Calculations on Bi1 Ge1 Sb1 Te4 in P2 with SevenNet-l3i5 (machine-learned potential) (remark: without LO-TO splitting) yield an ω_max(Γ) of 156 1/cm. With PET-MAD-S 1.6 (machine-learned potential), we obtain for CdZnO2 in P3m1 (remark: without LO-TO splitting) an ω_max(Γ) of 541 1/cm. With PBEsol, we obtain for hexagonal nickel(II) telluride (+1% biaxial (0001) strain at constant perpendicular cell length) (remark: without LO-TO splitting) an ω_max(Γ) of 212 1/cm. With PBE+D3(BJ), we obtain for 1T-tantalum diselenide ((0001) in-plane biaxial strain of -1.5%) (remark: without LO-TO splitting) an ω_max(Γ) of 275 1/cm. With PET-OMat-S (machine-learned potential), we obtain for As4 Cr4 Cs1 K1 in C2/m (remark: without LO-TO splitting) an ω_max(Γ) of 338 1/cm. Calculations on Ga1 N5 Sc4 in I4/m with PET-OMat-S (machine-learned potential) (remark: without LO-TO splitting) yield an ω_max(Γ) of 553 1/cm. With LDA, we obtain for orthorhombic silicon diselenide ((100) in-plane biaxial strain of +3%) (remark: doubtful: it relaxed to a cell whose proportions differ from the given one's by over 8%; without LO-TO splitting) an ω_max(Γ) of 494 1/cm. Experiment gives unstrained SiSe2 (bulk chain structure of edge-sharing tetrahedra, Ibam) a highest zone-centre phonon of 515 cm⁻¹ (Raman). With r2SCAN, we obtain for α-Ga2O3 in R-3c (+1.2% biaxial strain in the (0001) plane) (remark: without LO-TO splitting) an ω_max(Γ) of 682 1/cm. When Ga2O3 (corundum, R-3c) is measured, the highest zone-centre phonon is 686.7 cm⁻¹ (film, Raman scattering).